crystal	space group	case	theory	remark	result	expt.
HfNbSn(001) surface	No. 139	15.2 Å film	DFT (r2SCAN)	-	density of states within about 0.2 eV of the Fermi energy 0.429 states/eV per atom	-
Fe$_{3}$Co$_{3}$Ga$_{2}$	No. 47	-	DFT (r2SCAN)	-	density of states within about 0.4 eV of the Fermi energy 0.510 states/eV per atom; spin polarization near E$_{F}$ -35.53 %; max. atomic spin moment m$_{s}$ 2.961 Bohr magnetons	-
CuNi3O4	Fmmm	-	rev-vdW-DF2	doubtful: it includes the strain energy of another functional's geometry	formation energy per atom -0.95 eV atom⁻¹	-
Ca$_{8}$Pt$_{5}$Au	No. 82	substitutional strontium impurity at the calcium site (3-fold site), 1 in 16	DFT (r2SCAN)	-	density of states within about 0.4 eV of the Fermi energy 0.384 states/eV per atom	-
Sr2PdAg	Fm-3m	-	DFT (PBEsol)	-	lowest q = 0 optical phonon frequency ν$_{opt}$ (minus sign if imaginary) 53.89 cm⁻¹	-
Hf$_{8}$C$_{3}$N$_{2}$	No. 12	substitutional selenium impurity at the carbon site (site 2 of 2), 1 in 6	hybrid DFT (HSE06)	-	density of states within about 0.4 eV of the Fermi energy 0.364 states/eV per atom	-
full-Heusler Co$_{2}$FeAl	-	-	DFT (LDA)	-	density of states within about 0.4 eV of the Fermi energy 0.673 states/eV per atom; spin polarization near E$_{F}$ -33.15 %; max. atomic spin moment m$_{s}$ 2.624 Bohr magnetons	CoFe0.5Al0.5 (Pm-3m): ordered moment = 2.68 μB (film, 10 nm, for Fe, 300 K, XMCD sum rules)
RbInTe	No. 11	-	PET-MAD-S 1.6 (machine-learned potential)	-	V/N 39.3 Å^3/atom	-
TaWN	P4/nmm	Zr substituting for Ta, 1 in 8	DFT (PBEsol)	-	density of states within about 0.4 eV of the Fermi energy 0.275 states/eV per atom	-
BaAu$_{3}$Bi$_{3}$	No. 176	neutral vacant gold site, 28-atom cell	DFT (PBEsol)	-	density of states within about 0.4 eV of the Fermi energy 0.410 states/eV per atom	-
Co$_{3}$Ni(0001) surface	No. 194	7.9 Å film	HISS	doubtful: the cells may be in different spin or electronic states, so their differences needn't come from the stated change	vacuum work function 4.60 eV	-
Sr2As3P3	Cm	-	LAK	-	median optical transition energy E$_{med}$ 4.025 eV	-
TlMnVBr$_{6}$	No. 149	neutral hydrogen in an interstitial position, 27-atom cell, from the pure elements	DFT (LDA)	doubtful: it includes the strain energy of another functional's geometry	defect formation enthalpy ΔH$_{f}$ 0.76 eV	-
Sr$_{2}$Zn$_{4}$Ga$_{3}$Ge	No. 21	neutral gallium-on-zinc antisite (site 1 of 3), 30-atom cell, from the pure elements	PET-MAD-S 1.6 (machine-learned potential)	-	defect formation enthalpy ΔH$_{f}$ -0.29 eV	-
AgCu$_{3}$In	No. 2	-	DFT (PBEsol)	without LO-TO splitting	highest-frequency Γ mode without LO–TO splitting 283 cm⁻¹	-
Cd$_{2}$HgTe$_{3}$(010) surface	No. 31	13.8 Å film	sX-LDA	-	CBM depth below vacuum 4.29 eV	-
dihafnium nitride	No. 58	-	HISS+SOC	-	density of states within about 0.2 eV of the Fermi energy 0.307 states/eV per atom	-
SrPd$_{2}$S$_{4}$	No. 11	neutral sulfur-on-palladium antisite (site 1 of 2), 28-atom cell	MS2	-	calculated widest gap in the density of states around E$_{F}$ 1.021 eV; calculated HOMO-LUMO gap 1.021 eV	-
ZrPt$_{6}$Sn	No. 123	substitutional antimony impurity at the tin site, 1 in 4	N12	-	density of states within about 0.4 eV of the Fermi energy 0.329 states/eV per atom	-
Ca$_{2}$Rh$_{3}$Pt	No. 166	substitutional strontium impurity at the calcium site, 1 in 8	HSE12s	-	density of states within about 0.4 eV of the Fermi energy 0.491 states/eV per atom	-
CsAgSe$_{4}$(010) surface	No. 19	8.9 Å film	hybrid DFT (HSE06)	doubtful: the cell's symmetry or starting geometry may have kept it from a lower structure	CBM depth below vacuum 3.74 eV	-
HfNbTe$_{4}$	No. 164	substitutional aluminum impurity at the niobium site, 1 in 4	rMS-RPBEl	-	density of states within about 0.4 eV of the Fermi energy 0.415 states/eV per atom	-
Ru4Ir3RhCo6	Pm	-	DFT (PBEsol)	-	V/N 12.5 Å^3/atom	-
MnNi3Ga2	P-3m1	(10-10) surface, 3.5 Å film	PET-OMat-S (machine-learned potential)	-	surface energy per unit area 1.67 J m-2	-
V$_{5}$GaGe$_{2}$(101) surface	No. 140	4.3 Å film	hybrid DFT (HSE06)	-	calculated band gap E$_{g}$ 0.00 eV	-
Ca$_{4}$AuAgN$_{2}$	No. 6	neutral vacant silver site, 32-atom cell, from the pure elements	AM05	doubtful: it includes the strain energy of another functional's geometry	defect formation enthalpy ΔH$_{f}$ 0.25 eV	-
Rb2WBr6(111) slab	Fm-3m	film 17.9 angstroms in thickness	optB88-vdW	doubtful: it includes the strain energy of another functional's geometry	surface energy per unit area 0.21 J m-2	-
MoMnIrSi(110) surface	No. 216	8.4 Å film	r²SCAN+rVV10	doubtful	vacuum work function 4.67 eV	-
YNi$_{3}$AuB	No. 162	-	DFT (r2SCAN)	-	density of states within about 0.4 eV of the Fermi energy 0.436 states/eV per atom	-
Mo$_{4}$Fe$_{3}$	No. 65	neutral vacant molybdenum site (14-fold site), 42-atom cell	HISS	-	density of states within about 0.4 eV of the Fermi energy 0.502 states/eV per atom; spin polarization near E$_{F}$ -1.88 %; net μ$_{spin}$ per cell 1.575 Bohr magnetons; max. atomic spin moment m$_{s}$ 3.076 Bohr magnetons	-
AgInP2Se6	P-31c	-	r²SCAN+D3(BJ)	-	electron effective mass 0.21 m_e	-
Mg3Ni8Sn	Cm	neutral Mg vacancy (next to 4 Mg and 12 Ni), 36-atom cell, from the pure elements	DFT (r2SCAN)	-	defect formation enthalpy ΔH$_{f}$ 2.20 eV	-